DFT results

formula & symmetry & system & theory & remark & result & expt. \\
\hline
V$_3$Ag$_2$ & I4/mmm, tetragonal & - & r²SCAN & - & formation enthalpy 0.16 eV/atom & - \\
Nb$_4$B$_2$GeSe & P$\bar{6}$m2, hexagonal & - & LAK & - & theoretical band gap 0.00 eV & - \\
scheelite SrWO4 & I41/a & - & AK13 & doubtful & electron band mass 4.16 m₀ & - \\
HfZrSeO$_5$ & Pm, monoclinic & ε = -1.5% along [010], all other strain components zero & HSE06+D3 & - & theoretical band gap 1.79 eV & - \\
CaMg$_2$AsSb & P3m1, trigonal & - & PET-OMat-S (machine-learned potential) & - & bulk elastic modulus 43 GPa & - \\
LiIn3As2S2 & P-4m2 & - & BEEF-vdW & doubtful: the gap is so narrow that the bands may be inverted & harmonic average of the effective mass of holes over crystal directions 0.104 m₀ & - \\
CrB$_2$ & R$\bar{3}$m, rhombohedral & biaxially strained by +2.4% in the (10$\bar{1}$0) plane & HSE06 & - & theoretical band gap 0.00 eV & unstrained CrB2 (P6/mmm): band gap 0 eV (a metal, no gap) \\
ScAgGe2 & P4/nmm & - & HSE03 & - & theoretical band gap 0.00 eV & - \\
YAgO$_2$ & R$\bar{3}$m, rhombohedral & - & r²SCAN & - & ρ 5.761 g/cc; nearest-neighbor distance averaged over all atoms 2.112 Å; lattice parameter along the a axis 3.503 Å; lattice parameter c 18.61 Å; Y-site bond length averaged over the 6 nearest neighbours 2.276 Å & - \\
Co$_3$Ag$_4$Cu$_5$ & P3m1, trigonal & - & r²SCAN & - & formation enthalpy 0.19 eV/atom & - \\
Sr$_3$HfZrO$_7$ & I4mm, tetragonal & in the Sr$_3$HfTiO$_7$ lattice & r²SCAN & - & nearest-neighbor distance averaged over all atoms 2.144 Å; Zr-site bond length averaged over the 6 nearest neighbours 2.030 Å & - \\
CuSnBi2 & I-42d & - & PET-OMAD-S (machine-learned potential) & - & lowest Γ-point phonon frequency excluding acoustic modes (imaginary reported as negative) 23.50 cm-1 & - \\